Calculated properties

BaZnCd6 intermetallic in P4/mmm, +2% (110) biaxial strain, out-of-plane dimension fixed; LDA; computed VBM–CBM gap: 0.00 eV
C4H4O2 in P21, at p = 1.5 GPa; rVV10; computed VBM–CBM gap: 3.29 eV
Hg3AsI3 in Pm; WC (remark: doubtful: it includes the strain energy of another functional's geometry); formation energy from the elements: -0.31 eV atom⁻¹
cadmium beryllium selenide (Cd3Be2Se5) in Imm2; r²SCAN; conduction-band effective mass: 0.16 m0
K2CaI4 in I4/mmm; PBEsol; lowest zone-center optical phonon frequency (negative if imaginary): -33.18 cm^-1
MgPb3S3Se in R3m, +3% biaxial strain in the (0001) plane; PBEsol; strong optical absorption onset E_onset at 10 μm⁻¹: 1.831 eV; reflectance at 589 nm: 47.12 %; refractive index at 589 nm: 5.257; imaginary part of the refractive index at 589 nm: 0.783; refractive index at 193 nm: 1.260; imaginary part of the refractive index at 193 nm: 1.605
MnCo2Ge in Fm-3m, +1% biaxial strain in the (111) plane; HISS; N(E) within ~0.2 eV of EF: 0.348 states/eV per atom; spin polarisation of the electronic states near the Fermi level: -48.27 %; highest spin moment of any atom: 4.231 μB; vs measured: unstrained MnCo2Ge (Fm-3m): ordered moment = 3.25 μB (for Mn, XMCD)
Ta3Ru2CN4 in P3m1; HSE06; volume per atom: 10.7 Å3/atom
Zr2SOH2Br2 in Pm; mTASK; computed lowest direct band-gap energy E_dir: 3.685 eV
SrMnAl6 intermetallic in P4/mmm; PBEsol; N(E) within ~0.2 eV of EF: 0.486 states/eV per atom; spin polarisation of the electronic states near the Fermi level: -23.04 %; highest spin moment of any atom: 2.404 μB; magnetocrystalline anisotropy energy (positive for an easy axis): -0.033 meV/atom; MAE per unit volume (positive for easy-axis anisotropy): -0.276 MJ/m³; local orbital moment on the most magnetic species: 0.021 μB
rock-salt RbF in Fm-3m, +2% uniaxial strain along [110]; GW (G₀W₀@PBEsol); computed VBM–CBM gap: 9.00 eV; vs measured: unstrained RbF (NaCl structure, Fm-3m): band gap = 10.35 eV
Sc3Ni2Cd intermetallic in P4/mmm; PET-OMat-S (machine-learned potential) (remark: without LO-TO splitting); highest optical phonon frequency at Γ: 256 cm^-1